DFT-r2SCAN predicts that HfSiC2 in P3m1 (on the lattice of TiSiC2) has a theoretical smallest direct gap of 1.385 eV.
Experiment gives GeTe (R3m) a bulk modulus of 36.7 GPa (resonant ultrasound spectroscopy at room temperature). rVV10 predicts that germanium telluride in Pnma, No. 62 has a bulk modulus of 28 GPa.
When ZnMgO2 (alloy, P63mc) is measured, the band gap is 4.5 eV (film). PBE0@PBE gives ZnMgO$_{2}$ in P3m1, No. 156 (+3% biaxial strain in (0001), no Poisson relaxation) a theoretical smallest direct gap of 4.005 eV.
MACE-MPA-0 (machine-learned potential) gives SrAg2ZrSn2 in R3m (-0.8% biaxial strain in the (0001) plane) an energy relative to the unstrained cell of 1.040 meV/atom and a mean in-plane stress, positive in tension of -0.799 GPa.
DFT-PBE predicts that SnMoZr$_{2}$Te$_{8}$ in P2/m, No. 10 has a formation energy of -0.4 eV per atom.
DFT-PBE predicts that In$_{3}$Ga$_{5}$N$_{8}$ in P3m1, No. 156 has a lowest optical phonon at the zone centre (negative if imaginary) of 43.94 cm⁻¹.
DFT-PBEsol gives In3Al2GaP3As3 in Cm (-3% uniaxial strain along [001]) a longest distance from In to its first shell of neighbours of 2.607 Å and a mean transverse strain of 0.842 %.
DFT-r2SCAN predicts that Ta$_{2}$Zn$_{4}$O$_{9}$ in P$\bar{3}$c1, No. 165 (under biaxial strain of -0.5% in the (0001) plane) has a volume of 11 Å³ per atom.
DFT (LDA) gives PZT 50/50 in P4/mmm, No. 123 (at 6 gigapascals) a volume of 12 Å³ per atom.
Experimentally, FeZn13 (C2/m) has a = 13.424, b = 7.608, c = 5.061 Å (on the paper's own axes). Experimentally, unstrained FeZn13 (monoclinic, C2/m) has a density of 7.18 g/cm³. DFT-PBE gives FeZn13 in C2/m (-1% biaxial strain in the (001) plane) a lattice constant a of 10.62 Å, a lattice constant b of 7.541 Å, a lattice constant c of 5.150 Å, a density of 7.430 g/cm³, a mean distance to the nearest neighbour of 2.577 Å and a shortest distance from Zn to its first shell of neighbours of 2.572 Å.
Experiment gives unstrained SiC (P3m1) a volume of 10.34 Å³/atom (diffraction). DFT-PBE gives 19H-silicon carbide (under biaxial strain of +3% in the (0001) plane) a volume of 11 Å³ per atom.
PBE+D3(BJ) gives a sheet of InAl2GaSe6 a mean electron effective mass of 0.39 electron masses.
DFT-r2SCAN gives Mo$_{2}$AlCuO$_{8}$ in P2, No. 3 a hole mass (harmonic mean over directions) of 1.580 m_e.
Experimentally, unstrained BiFeO3 (R3c) has a volume of 12.46 Å³/atom (298 K, diffraction). DFT-PBEsol predicts that rhombohedral bismuth ferrite (under biaxial strain of +3% in the (0001) plane) has a volume of 13 Å³ per atom.
DFT-PBE predicts that Au2VCS in P-6m2 (on the lattice of Tl2VCS) has a density of states within about 0.2 eV of the Fermi level of 0.951 states/eV per atom.
DFT (LDA) predicts that a freestanding sheet of GaInSe$_{2}$ (remark: doubtful) has an electron affinity of 4.5 eV.
DFT-PBEsol gives Pt$_{4}$GeSi$_{3}$ in Pm, No. 6 (+1.6% strain along the [010] axis, no transverse cell relaxation) a theoretical band gap of 0.0 eV.
In the lab, ZrN (Fm-3m) shows a Debye temperature of 515 K (calorimetric, heat capacity). PET-OMat-S (machine-learned potential) predicts that rock-salt zirconium nitride in Fm$\bar{3}$m, No. 225 has a longitudinal speed of sound in a polycrystal of 7.554 km/s, a transverse speed of sound in a polycrystal of 4.234 km/s and an elastic Debye temperature of 610.6 K.
DFT-PBE gives YPt2Ga2 in I4/mmm a lattice constant a of 4.145 Å, a lattice constant c of 10.76 Å, a density of 11.11 g/cm³, a mean distance to the nearest neighbour of 2.641 Å, a shortest distance from Y to its first shell of neighbours of 3.183 Å and a longest distance from Y to its first shell of neighbours of 3.397 Å.
PBE0+D3(BJ) gives magnesium hydride in Imma, No. 74 (C2/m starting geometry) a theoretical smallest direct gap of 4.775 eV.
HSE06@PBE gives Al$_{2}$Ga$_{4}$P$_{3}$As$_{3}$ in Cm, No. 8 (uniaxial [010] strain of +3%) a theoretical band gap of 1.4 eV.
DFT-PBE gives NiCoSi$_{4}$ in P4/nmm, No. 129 a density of states within about 0.4 eV of the Fermi level of 0.215 states/eV per atom.
PET-OMAD-S (machine-learned potential) predicts that AlHf$_{4}$N$_{3}$ in P6$_{3}$/mmc, No. 194 (under biaxial strain of -1% in the (0001) plane) has a volume of 13 Å³ per atom.
DFT-PBE gives PbGe$_{3}$ in P$\bar{4}$m2, No. 115 a density of 6.197 g/cm³, a mean distance to the nearest neighbour of 2.602 Å, a lattice constant a of 4.290 Å, a lattice constant c of 6.189 Å and a mean distance from the Pb site to its 4 nearest neighbours of 2.741 Å.
MACE-MPA-0 (machine-learned potential) predicts that BiBaLi in P$\bar{6}$m2, No. 187 has a lowest optical phonon at the zone centre (negative if imaginary) of 51.80 cm⁻¹.
DFT-PBEsol gives AlRbH$_{4}$ in I$\bar{4}$m2, No. 119 a volume of 16 Å³ per atom.
WC gives TiHfB$_{4}$ in P6/mmm, No. 191 (uniaxial [0001] strain of +1.2%) a density of states within about 0.2 eV of the Fermi level of 0.121 states/eV per atom, an energy relative to the unstrained cell of 1.629 meV/atom and a uniaxial stress, positive in tension of 4.984 GPa.
TPSS gives a freestanding sheet of BiSbSe$_{3}$ a mean electron effective mass of 0.13 electron masses.
DFT (LDA) predicts that PbBi2TiO6 in R3 (+2% biaxial strain in the (0001) plane, other dimensions held) (remark: doubtful) has a mean electron effective mass of 0.91 electron masses.
As measured, SrCoO3 (Pm-3m) has a volume of 11.23 Å³/atom (diffraction). PET-OMat-S (machine-learned potential) gives perovskite strontium cobaltite a volume of 12 Å³ per atom.
In experiments on CdP2 (Pna21), the volume is 23.07 Å³/atom (diffraction). AM05 predicts that cadmium diphosphide in Pna2$_{1}$, No. 33 has a volume of 23 Å³ per atom.
DFT-PBEsol predicts that InAgGe$_{2}$O$_{6}$ in R$\bar{3}$, No. 148 has a theoretical band gap of 1.0 eV.